TaO(PO4) (P21/c): theory against experiment

Volume
- experiment: 14.08 Å³/atom (diffraction)
- calculated, r²SCAN: 12.71 Å³/atom